{"formula": "RbNa4CuO2Se", "sg": "P4/mmm", "xc": "MACE-MPA-0 (machine-learned potential)", "G_VRH [GPa]": 17.33, "aggregate Young's modulus Y (VRH) [GPa]": 44.83, "C11 [GPa]": 64.68, "C12 [GPa]": 28.30, "C13 [GPa]": 16.31, "C33 [GPa]": 73.55}
{"formula": "TlAsF4", "sg": "C2", "xc": "r2SCAN", "V/N [A^3/atom]": 18.7}
{"formula": "Mg3Rh2Cu", "sg": "P4/mmm", "xc": "rSCAN", "V/N [A^3/atom]": 14.8}
{"formula": "TiZrNb2Si2 (titanium zirconium niobium silicide)", "sg": "I4mm", "xc": "PBEsol", "mean density of states in a window of roughly ±0.2 eV centred on EF [states/eV per atom]": 0.488, "G_VRH [GPa]": 51.52, "aggregate Young's modulus Y (VRH) [GPa]": 139.6, "C11 [GPa]": 197.2, "C12 [GPa]": 186.9, "C13 [GPa]": 85.05}
{"formula": "Sr2ZnO2ClBr", "sg": "I4mm", "xc": "r2SCAN+D3(BJ)-ATM", "V/N [A^3/atom]": 18.8}
{"formula": "WNbCu3Al3 intermetallic", "sg": "P4mm", "xc": "r2SCAN", "electron-phonon resistivity at 300 K [uOhm cm]": 58.3}
{"formula": "AgAl7 intermetallic", "sg": "Pmmm", "xc": "PET-OMAD-S (machine-learned potential)", "bulk modulus [GPa]": 85}
{"formula": "ZrPd2Au", "sg": "I4/mmm", "case": "at 20 GPa", "xc": "HISS+SOC", "computed band gap [eV]": 0.00}
{"formula": "ordered BaS0.5Te0.5", "sg": "R-3m", "xc": "PBEsol", "remark": "without LO-TO splitting", "maximum zone-center phonon frequency (no LO-TO splitting) [cm^-1]": 169}
{"formula": "Sr2CaAg3", "sg": "P4/mmm", "xc": "SevenNet-0 (machine-learned potential)", "bulk modulus [GPa]": 31}
{"formula": "TlIn3H4Se4", "sg": "P1", "case": "in the TlIn3H4S4 lattice", "xc": "MACE-MPA-0+D3(BJ) (machine-learned potential)", "frequency of the lowest Γ-point optical mode (negative values denote imaginary frequencies) [cm^-1]": 32.46}
{"formula": "PtAu2In intermetallic", "sg": "P4/mmm", "xc": "MACE-MPA-0 (machine-learned potential)", "bulk modulus [GPa]": 140}
{"formula": "PbCdSn2Se4 (lead cadmium tin selenide)", "sg": "C2/m", "case": "(010) biaxial strain, ε = -1.5%", "xc": "PET-OMat-S (machine-learned potential)", "remark": "without LO-TO splitting", "maximum zone-center phonon frequency (no LO-TO splitting) [cm^-1]": 146}
{"formula": "GeBi4Te7", "sg": "P-3m1", "xc": "DD-r2SCANH", "computed band gap [eV]": 0.91, "observed": "band gap 0.22 eV (0 K)"}
{"formula": "Sc3YO6 (scandium yttrium oxide)", "sg": "R-3", "xc": "r2SCAN+D3(BJ)", "static dielectric constant ε0": 16.6}
{"formula": "WNi2", "sg": "Immm", "xc": "PBEsol+SOC", "mean density of states in a window of roughly ±0.2 eV centred on EF [states/eV per atom]": 0.609}
{"formula": "LiInF4 (lithium indium fluoride)", "sg": "Cmmm", "xc": "PBEsol", "V/N [A^3/atom]": 12.2, "observed": "LiInF4 (Pbcn): volume 11.54 Å³/atom (diffraction)"}
{"formula": "Ca2RuN2", "sg": "I4/mmm", "xc": "r2SCAN-L", "E_f [eV/atom]": -0.73}
{"formula": "AgAlCOCl4", "sg": "P-1", "xc": "MACE-MPA-0+D3(BJ) (machine-learned potential)", "G_VRH [GPa]": 3.48, "aggregate Young's modulus Y (VRH) [GPa]": 8.78, "Γ-point frequency of the computational cell's topmost phonon branch [cm^-1]": 2111, "Poisson's ratio from the Hill-averaged bulk and shear moduli": 0.260}
{"formula": "Hf3Si (hafnium silicide)", "sg": "Pm-3m", "case": "in the Ti3Si lattice", "xc": "AM05", "mean density of states in a window of roughly ±0.2 eV centred on EF [states/eV per atom]": 0.830, "mean magnitude of the group velocity on the Fermi surface [10⁵ m/s]": 4.603}
{"formula": "Hg3PtSn8", "sg": "Pm-3m", "case": "on the lattice of Zn3PtSn8", "xc": "HSE06", "remark": "doubtful", "mean density of states in a window of roughly ±0.4 eV centred on EF [states/eV per atom]": 0.450}
{"formula": "Sr2H2O2ClBr", "sg": "P3m1", "xc": "PBEsol", "static dielectric constant ε0": 7.0}
{"formula": "BaHg2 intermetallic", "sg": "Imma", "xc": "HSE06", "remark": "without LO-TO splitting", "maximum zone-center phonon frequency (no LO-TO splitting) [cm^-1]": 97}
{"formula": "Ga5P2As2Sb", "sg": "Imm2", "case": "on the lattice of In5P2As2Sb", "xc": "r2SCAN", "mean distance to the closest neighbouring atom [Å]": 2.585, "average Ga-site bond length (4 nearest neighbors) [Å]": 2.650}